Calculated properties

With HSE06@PBE, we obtain for Sb4S3Se3 (P2/m) a theoretical minimum direct band gap of 0.497 eV. In experiments on Sb4S3Se3 (alloy, Pnma), the band gap is 1.33 eV (nanostructure, optical absorption). With DFT (PBEsol), we obtain for ZnTe (P63mc) a density of 5.732 g/cm^3, a ⟨d_NN⟩ of 2.626 angstrom, a lattice parameter a of 4.288 angstrom, a c-axis length of 14.05 angstrom and a mean Te-site bond distance (CN = 4) of 2.628 angstrom. Experiment gives ZnTe (cubic, F-43m) a density of 5.636 g/cm³ (single crystal, 298 K).